Q: What does DFT (PBEsol) give for AgAuSn4 (No. 119)?
A: The average volume per atom is 24 Å^3/atom.

Q: What does DFT (PBEsol) give for HgCd3Se2Te2 (P3m1)?
A: The average volume per atom is 31 Å^3/atom.

Task: estimate the hybrid DFT (HSE06) result for Al2CuIr (No. 67) (-2.4% uniaxial deformation along [010]).
Answer: average volume per atom 13 Å^3/atom

Task: estimate the SevenNet-0 (machine-learned potential) result for Co3Ni2Pd2 (No. 160).
Answer: average volume per atom 13 Å^3/atom

Task: estimate the EAM (force field) result for Cu3Ti3W (No. 160).
Answer: average volume per atom 16 Å^3/atom

Q: What does vdW-DF3-opt2 give for Au2BiSe (No. 166)?
A: The average volume per atom is 23 Å^3/atom.

Task: estimate the BEEF-vdW result for SnMoS2Te2 (P-6m2).
Answer: average volume per atom 26 Å^3/atom

Q: What does PET-OMAD-S (machine-learned potential) give for IrPt (No. 221)?
A: The average volume per atom is 15 Å^3/atom.

Q: What does hybrid DFT (HSE06) give for BeCN2 (No. 122) ((001) in-plane biaxial strain of -0.75%)?
A: The average volume per atom is 9 Å^3/atom.

Task: estimate the MACE-MPA-0 (machine-learned potential) result for ZrBi2Sb (Cmc21).
Answer: average volume per atom 27 Å^3/atom

Q: What does HSE06+D3 give for ScSCl (R3m)?
A: The average volume per atom is 29 Å^3/atom.

Q: What does DFT (r2SCAN) give for IrBiSe (P213) (-1.6% uniaxial strain along [111])?
A: The average volume per atom is 21 Å^3/atom.

Q: What does hybrid DFT (HSE06) give for Ruddlesden–Popper O10Sr4Ti3?
A: The average volume per atom is 13 Å^3/atom.

Q: What does DFT (PBEsol) give for AuPd5 (No. 12) (under 16 GPa pressure)?
A: The average volume per atom is 14 Å^3/atom.

Q: What does GFN1-xTB (tight binding) give for Ga2Al2NAs3 (P-4m2)?
A: The average volume per atom is 20 Å^3/atom.

Task: estimate the PET-OMat-S (machine-learned potential) result for Ba3HfO9Ti2 (No. 38) ((010) in-plane biaxial strain of -2.25%).
Answer: average volume per atom 14 Å^3/atom

Task: estimate the Stillinger-Weber (force field) result for Cd3S2Te2Zn (No. 160) ((0001) in-plane biaxial strain of +1%).
Answer: average volume per atom 28 Å^3/atom

In experiments on unstrained GaN (P63mc), the volume is 11.52 Å³/atom (diffraction).
Task: estimate the hybrid DFT (HSE06) result for rock-salt GaN (Fm-3m) (+1.5% biaxial strain in the (110) plane).
Answer: average volume per atom 10 Å^3/atom

Task: estimate the rMS-RPBEl result for WZn7 (Fm-3m).
Answer: average volume per atom 14 Å^3/atom

Task: estimate the DFT (r2SCAN) result for Ta5Nb3 (P4/mmm) (+0.75% biaxial strain in the (001) plane).
Answer: average volume per atom 18 Å^3/atom

Task: estimate the hybrid DFT (HSE06) result for F6Fr2Pd (No. 225).
Answer: average volume per atom 22 Å^3/atom

In the lab, unstrained MgB4 (Pnma) shows a volume of 9.04 Å³/atom (diffraction).
Task: estimate the DFT (r2SCAN) result for MgB4 (magnesium tetraboride) (No. 62) ((001) in-plane biaxial strain of +2.4%).
Answer: average volume per atom 9 Å^3/atom

Task: estimate the DFT (r2SCAN) result for CaNb2S6 (No. 12).
Answer: average volume per atom 25 Å^3/atom

Q: What does DFT (PBEsol) give for Au2C2N2TeSe (P3m1)?
A: The average volume per atom is 25 Å^3/atom.

Task: estimate the HISS result for CaIrNi (No. 74).
Answer: average volume per atom 16 Å^3/atom

Task: estimate the EAM (force field) result for Mo4Ta2W3 (No. 164).
Answer: average volume per atom 16 Å^3/atom

Q: What does DFT (PBEsol) give for CoNi2Se4 (No. 12) ((010) in-plane biaxial strain of +0.5%)?
A: The average volume per atom is 16 Å^3/atom.

Task: estimate the DFT (r2SCAN) result for AlGaPt2Zr2 (No. 187).
Answer: average volume per atom 17 Å^3/atom

Task: estimate the DFT (PBEsol) result for Ca3NP2Y (No. 71) (-1.5% uniaxial deformation along [001]).
Answer: average volume per atom 21 Å^3/atom

Task: estimate the DFT (PBEsol) result for NiSiP2 (P-4m2) (-1% biaxial strain in the (001) plane).
Answer: average volume per atom 16 Å^3/atom

Q: What does r2SCAN+SOC give for AlInNbZr (No. 99)?
A: The average volume per atom is 19 Å^3/atom.

Measurements on RuSe2 (Pa-3) find a volume of 17.42 Å³/atom (diffraction).
Task: estimate the rev-vdW-DF2 result for cubic ruthenium diselenide.
Answer: average volume per atom 18 Å^3/atom